When tetragonal CsAuI3 perovskite (I4/mmm) is calculated with HSE06, corrected for spin-orbit coupling, the calculated min. direct gap is 1.32 eV. In experiments on it, the band gap is 1.31 eV (mixed-valence double perovskite, direct).
We ran r²SCAN+U on holmium orthoferrite (HoFeO$_3$) (remark: 4f levels left out) and found that its calculated min. direct gap is 2.70 eV. When it is measured, the optical gap is 2.07 eV (taking the gap as direct, at room temperature, from a Tauc plot of absorbance, on a polycrystal).